r2SCAN run on WSi2 (space group I4/mmm), C11b structure, under a constant hydrostatic pressure of 4 GPa finished: lattice parameter a = 3.192 Å, c lattice constant = 7.764 Å [expt.: WSi2 (body-centered tetragonal, I4/mmm) at ambient pressure: a = 3.22, c = 7.87 Å (X-ray diffraction)]
LDA run on Ruddlesden-Popper-type Sr2TiO4 with tin substituting for 1 of the titanium atoms in 4 formula units, P4/m, fully optimized at zero pressure, axes referred to the Ruddlesden-Popper aristotype, a ≤ b (remark: not checked against measurements) finished: lattice parameter a = 3.869 Å, b-axis lattice constant = 3.869 Å, c lattice parameter = 12.449 Å, Vf.u. = 93.18 Å3, mean bridging-anion bond angle between neighbouring octahedra = 174.2 °
r2SCAN+rVV10 run on zb-Al0.67Sc0.33N:La with La on 8.33% of cation sites, cell and ions relaxed to zero stress, single Al28Sc16La4N48 SQS cell (remark: not checked against measurements) finished: lattice parameter a = 4.624 Å
r2SCAN+rVV10 run on Hf0.5Zr0.5O2 (polar orthorhombic Pca2₁) doped with Dy on 12.5% of the cation sublattice and charge-balanced by vacancies on 3.12% of O sites, cell and ions relaxed to zero stress, single Hf14Zr14Dy4O62 SQS cell (remark: not checked against measurements) finished: lattice parameter a = 5.259 Å, b lattice parameter = 5.081 Å, c-axis lattice constant = 5.129 Å
HSE06 run on wz-GaN with Sc on 16.7% of all cation sites, ordered into alternate cation layers along c, variable-cell relaxation to zero stress, Ga40Sc8N48 supercell finished: lattice parameter a = 3.241 Å, c-axis lattice constant = 5.208 Å
r2SCAN run on Hf0.5Zr0.5O2 (polar orthorhombic Pca2₁) doped with Ca on 3.12% of the cation sublattice and charge-balanced by vacancies on 1.56% of O sites, (111) growth plane, +2% biaxial strain, disorder represented by a single quasi-random Zr16Hf15CaO63 supercell (remark: not checked against measurements) finished: lattice parameter a = 5.314 Å, b lattice parameter = 5.100 Å, c-axis lattice constant = 5.128 Å
r2SCAN run on rock salt AlN with Sc on 27.1% of the cation sites, stress-free, one quasi-random Al35Sc13N48 cell finished: lattice parameter a = 4.186 Å
r2SCAN run on Al0.75Sc0.25N in the flat-layer P6_3/mmc-type hexagonal structure (planarity imposed), cation sites 18.8% occupied by Ge and 6.25% vacant for charge neutrality, cell and ions relaxed to zero stress, single Al24Sc12Ge9N48 SQS cell (remark: not checked against measurements) finished: lattice parameter a = 3.405 Å, c-axis lattice constant = 4.332 Å
r2SCAN run on polar orthorhombic (Pca21) HfO2 with Y on 6.25% of the cation sites, Ce on 3.12% of the cation sites and compensating vacancies on 1.56% of the O sites, stress-free, one quasi-random Hf29Y2CeO63 cell finished: lattice parameter a = 5.267 Å, b lattice parameter = 5.059 Å, c-axis lattice constant = 5.100 Å
PBEsol run on Be-doped rock-salt MgO (8 Be replacing Mg in 16 formula units), SG P1, 1 SQS cell, unstressed, pc axes a ≤ b ≤ c (remark: not checked against measurements; the rock-salt cell is probably only metastable) finished: lattice parameter a = 4.091 Å, b-axis lattice constant = 4.096 Å, c lattice parameter = 4.297 Å, Vf.u. = 17.96 Å3, maximum deviation of the cell angles from 90° = 3.5 °
r2SCAN run on covellite CuS finished: lattice parameter a = 3.770 Å, c lattice constant = 16.345 Å [expt.: a = 3.8 Å]
PBEsol run on polar orthorhombic (Pca21) ZrO2 with Sn on 6.25% of the cation sites and uncompensated vacancies on 1.56% of the O sites, stress-free, one quasi-random Zr30Sn2O63 cell (remark: not checked against measurements) finished: lattice parameter a = 5.270 Å, b lattice parameter = 5.043 Å, c-axis lattice constant = 5.083 Å
LDA run on rutile TiO2 with 2 Al_Ti and 1 V_O per 16-f.u. cell, epitaxial (110) film at 50% of the coherent strain on MoO2, lowest in energy of the configurations tested, space group Cm, referred to ideal rutile axes, a ≤ b (remark: not checked against measurements; the rutile cell can't hold a distortion that may lower it; for one orientation of the dopants) finished: lattice parameter a = 4.625 Å, b-axis lattice constant = 4.625 Å, c lattice parameter = 2.835 Å, Vf.u. = 30.32 Å3, maximum deviation of the cell angles from 90° = 0.2 °
LDA run on wurtzite AlN with B on 12.5% of the cation sites and La on 12.5% of the cation sites, stress-free, one quasi-random Al36B6La6N48 cell (remark: not checked against measurements) finished: lattice parameter a = 3.176 Å, c-axis lattice constant = 5.010 Å
PBEsol run on anatase (TiO2)_8 containing 1 substitutional Hf at Ti positions, (101) film at +2% biaxial strain, space group P1, the ideal anatase cell's axes (remark: not checked against measurements) finished: lattice parameter a = 3.746 Å, b-axis lattice constant = 3.871 Å, c lattice parameter = 9.846 Å, Vf.u. = 35.68 Å3, maximum deviation of the cell angles from 90° = 1.5 °
r2SCAN run on layered hexagonal (held flat) Al0.83Sc0.17N with La on 2.08% of the cation sites, stress-free, one quasi-random Al39Sc8LaN48 cell (remark: not checked against measurements) finished: lattice parameter a = 3.385 Å, c-axis lattice constant = 4.264 Å
r2SCAN+rVV10 run on layered Sr-doped Pca2₁ ZrO2, Sr on 6.25% of cation sites filling adjacent cation planes ⊥ b in turn, with compensating vacancies on 3.12% of O sites, variable-cell relaxation to zero stress, Zr30Sr2O62 supercell (remark: not checked against measurements) finished: lattice parameter a = 5.291 Å, b lattice parameter = 5.068 Å, c-axis lattice constant = 5.131 Å
r2SCAN run on Pt3Bi2S2 (space group I213, cubic) finished: lattice parameter a = 8.495 Å [expt.: a = 8.411 Å (diffraction)]
PBEsol run on rock salt AlN with Sc on 33.3% of the cation sites, stress-free, one quasi-random Al32Sc16N48 cell finished: lattice parameter a = 4.211 Å
PBEsol run on Dy-doped wurtzite AlN with Dy on 8.33% of cation sites, cell and ions relaxed to zero stress, single Al44Dy4N48 SQS cell (remark: not checked against measurements) finished: lattice parameter a = 3.174 Å, c-axis lattice constant = 5.031 Å
r2SCAN run on random zinc-blende Ga0.667In0.333As alloy finished: lattice parameter a = 5.813 Å, average As-Ga bond length = 2.470 Å, average As-In bond length = 2.618 Å
r2SCAN+rVV10 run on wurtzite GaN with Zn on 4.17% of the cation sites and O on 4.17% of the anion sites, stress-free, one quasi-random Ga46Zn2N46O2 cell (remark: not checked against measurements) finished: lattice parameter a = 3.180 Å, c-axis lattice constant = 5.177 Å
PBEsol run on zinc blende Al0.75Sc0.25N with Zr on 6.25% of the cation sites and compensating vacancies on 2.08% of the cation sites, stress-free, one quasi-random Al32Sc12Zr3N48 cell (remark: not checked against measurements) finished: lattice parameter a = 4.538 Å
r2SCAN run on nitrogen-doped polar orthorhombic Hf0.5Zr0.5O2 (space group Pca2_1), N on 9.38% of anion sites, compensating V_O on 4.69% of O sites, cell and ions relaxed to zero stress, single Hf16Zr16O55N6 SQS cell (remark: not checked against measurements; a more distorted form of the stress-free polar phase is lower) finished: lattice parameter a = 5.230 Å, b lattice parameter = 5.086 Å, c-axis lattice constant = 5.095 Å
PBEsol run on rock-salt GaN with 6.25% of the cations replaced by Be and 2.08% of the N atoms removed for charge neutrality, cell and ions relaxed to zero stress, single Ga45Be3N47 SQS cell (remark: not checked against measurements) finished: lattice parameter a = 4.231 Å
HSE06 (as a correction to r2SCAN forces) run on rutile GeO2 (space group P42/mnm, tetragonal) finished: lattice parameter a = 4.417 Å, c lattice constant = 2.879 Å [expt.: a = 4.396, c = 2.863 Å (tetragonal)]
r2SCAN+rVV10 run on Sc-doped AlN in the planar-constrained layered hexagonal phase (16.7% overall cation substitution, dopants only in every other (0001) plane), variable-cell relaxation to zero stress, Al40Sc8N48 supercell finished: lattice parameter a = 3.362 Å, c-axis lattice constant = 4.213 Å
PBEsol run on Zr-alloyed CaTiO3 perovskite with 7 Zr on the Ti sublattice per 8 formula units, 1 SQS cell, unstressed, sp. gr. P-1, apc ≤ bpc ≤ cpc (remark: not checked against measurements) finished: lattice parameter a = 3.964 Å, b-axis lattice constant = 3.972 Å, c lattice parameter = 3.973 Å, Vf.u. = 62.51 Å3, mean bridging-anion bond angle between neighbouring octahedra = 145.8 °, maximum deviation of the cell angles from 90° = 1.9 °
PBEsol run on wurtzite-type Al0.75Sc0.25N containing O at 6.25% of anion sites and charge-balancing cation vacancies at 2.08% of cation sites, (0001) growth plane, 0% biaxial strain, disorder represented by a single quasi-random Al35Sc12N45O3 supercell (remark: not checked against measurements) finished: lattice parameter a = 3.228 Å, c-axis lattice constant = 4.994 Å
LDA run on Sr-doped wurtzite Zn0.67Mg0.33O with Sr on 4.17% of cation sites, cell and ions relaxed to zero stress, single Zn30Mg16Sr2O48 SQS cell (remark: not checked against measurements) finished: lattice parameter a = 3.237 Å, c-axis lattice constant = 5.132 Å
LDA run on Pca2_1 ZrO2:(Gd,Sc) with 6.25% Gd and 6.25% Sc on the cation sublattice and 3.12% charge-compensating V_O on the O sublattice, cell and ions relaxed to zero stress, single Zr28Gd2Sc2O62 SQS cell (remark: not checked against measurements; a more distorted form of the stress-free polar phase is lower) finished: lattice parameter a = 5.206 Å, b lattice parameter = 5.033 Å, c-axis lattice constant = 5.075 Å
LDA run on Al-doped rutile TiO2 with 1 Al replacing Ti and 1 interstitial Li per 8 formula units, most stable of the configurations tested, unstressed P1 structure, axes as in ideal rutile with a ≤ b (remark: not checked against measurements) finished: lattice parameter a = 4.512 Å, b-axis lattice constant = 4.632 Å, c lattice parameter = 2.896 Å, Vf.u. = 30.27 Å3, maximum deviation of the cell angles from 90° = 0.3 °